First-principles data

Calculations on thorium zirconium oxide (ThZr2O6) (space group Pmmn, #59) with r²SCAN yield a heat of formation of -3.8 eV per atom. With r2SCAN+rVV10, we obtain for lutetium tungsten nitride (LuWN3) (space group Pna21, #33) a magnetic moment of 0.0 μB per atom. With r²SCAN, we obtain for the Ti-Fe-Ru compound Ti2FeRu (space group Fm-3m, #225) a heat of formation of -0.5 eV per atom. Calculations on RbBi2CuTe4 (space group Cmcm) with r2SCAN+rVV10 yield a shear modulus μ of 14 GPa and a modulus of elasticity of 37 GPa. With GGA-PBE, we obtain for NaBiS2 (space group Fd-3m) a theoretical density of 5.04 g/cm^3, an E_hull (compound itself excluded from the hull) of -100 meV/atom and a cohesive energy Ec of 3.19 eV per atom. Calculations on W3TeI4 (space group P-1, #2) with HSE yield a theoretical electronic band gap of 1.9 eV. As measured, LaCo5 (P6/mmm) has a volume of 14.96 Å³/atom (diffraction). Calculations on the La-Co compound LaCo5 (space group Cmmm, #65) with r²SCAN yield a volume per atom of 15 Å³/atom. With r²SCAN, we obtain for Gd4CN2Se (space group R-3m) a volume per atom of 18 Å³/atom. Calculations on Li11Mn2Br2Cl13 (space group Immm, #71) with r2SCAN+U+rVV10 yield a largest site-resolved magnetic moment of 4.45 Bohr magnetons, a magnetisation μ0M of 0.00 T and an energy advantage of parallel spin alignment over the best alternative arrangement of -18.2 meV per magnetic atom. Calculations on manganese vanadium oxide (MnVO4) (space group Cmmm, #65) with r2SCAN+U yield a largest site-resolved magnetic moment of 2.75 Bohr magnetons, a magnetisation μ0M of 0.81 T, a magnitude of the spin polarization at the Fermi level of 100 % and an energy advantage of parallel spin alignment over the best alternative arrangement of 10 meV per magnetic atom. Calculations on the Ce-Ni-Cu compound CeNiCu (space group Pnma, #62) with r²SCAN yield a Fermi-level density of states of 1.154 per eV per atom. With PBEsol+U+V (U and V by linear response), we obtain for Rb2NaMnCl6 (space group I4/m) (element: Mn) a largest magnetic moment on any atom calculated with PBEsol+U+V of 3.98 Bohr magnetons.